compound  symmetry  case  theory  remark  result  observed
ZnPbTe2  -  2D sheet, biaxially strained in plane by +0.5%  PBE0@PBE  -  E_vac − E_CBM 3.89 eV  -
In7P6As  Cm, monoclinic  -  PBEsol  -  bulk modulus B_0 65 GPa  -
NiCoRuSi6  Imm2, orthorhombic  -  r²SCAN  doubtful: it includes the strain energy of another functional's geometry  formation energy from the elements -0.38 eV atom⁻¹  -
cubic ZrO2  -  -  HSE06@PBE  -  computed E_gap 5.47 eV  band gap = 5.8 eV (cubic fluorite, indirect)
Ga3AlAs4  Cm  +4.5% uniaxial strain along [001]  PBEsol  -  average volume per atom 23.4 Å3/atom  -
GaCu3  Pmmm, orthorhombic  -  MACE-MPA-0 (machine-learned potential)  -  average volume per atom 12.7 Å3/atom  -
BiPtY  F-43m, cubic  ε_[001] = +1.6%, uniaxial  PW91  -  lowest Γ-point phonon frequency excluding acoustic modes (imaginary reported as negative) 104.8 cm^-1  -
CoPtPd2Si4  Pm  -  MACE-MPA-0 (machine-learned potential)  -  average volume per atom 14.1 Å3/atom  -
PbMo6Se4S4  P-1, triclinic  -  PBE  -  maximum first-shell bond length around lead 3.299 Å  -
Mo5Ge3  I4/mcm  -  PBEsol  -  density of states within about 0.4 eV of the Fermi energy 0.655 states/eV per atom  -
TaYO4  Cmmm, orthorhombic  -  SevenNet-l3i5 (machine-learned potential)  -  lowest Γ-point phonon frequency excluding acoustic modes (imaginary reported as negative) -132.8 cm^-1  -
SrRu2GeO6  P4/mmm  at 2 GPa  PBEsol  doubtful  net magnetic moment μ 0.32 μB/atom  -
SrNbO3  Pm-3m  at 20 GPa  r²SCAN  -  average volume per atom 12.1 Å3/atom  SrNbO3 (Pnma) at ambient pressure: volume = 13.07 Å³/atom (diffraction)
CdPbO2  P4mm  -  rVV10  without LO-TO splitting  ω_max(Γ) 487 cm^-1  -
MgZnAsI  P3m1  -  r2SCAN+D3(BJ)  doubtful: it includes the strain energy of another functional's geometry  formation energy from the elements -0.66 eV atom⁻¹  -
β′-ZnAg  -  -  MACE-MPA-0 (machine-learned potential)  -  average volume per atom 16.1 Å3/atom  volume = 15.72 Å³/atom (diffraction)
TaLaMg2O6  R-3, rhombohedral  -  PBE  -  density 5.876 g/cc; mean nearest-neighbour (NN) spacing 2.061 Å; lattice parameter a 5.614 Å; c 14.43 Å; mean bond length between the Mg site and its 3 nearest neighbours 2.037 Å  -
MgZn3O4  P3m1  -  PBE  doubtful  static dielectric constant ε_0 9.2  -
Zn2CdO3  Cmc2_1, orthorhombic  -  PBE  -  maximum first-shell bond length around oxygen 2.243 Å  -
fcc Ta  -  -  PBE  doubtful: the cell is unstable against strain in DFT  c11 118.0 GPa; c12 227.3 GPa; c44 64.02 GPa  -
AlGaNP  P3m1, trigonal  ε_[11-20] = -3%, uniaxial  PBE  -  average volume per atom 15.7 Å3/atom  -
Cu  -  -  PBEsol  -  average volume per atom 11.4 Å3/atom  volume = 11.58 Å³/atom (diffraction)
TaHfO4  P-4m2, tetragonal  -  PBE  -  formation energy from the elements -2.89 eV atom⁻¹  -
Bi2Te2Se  R-3m, rhombohedral  -2% (0001) biaxial strain  PBE+D3(BJ)  -  average volume per atom 31.1 Å3/atom  -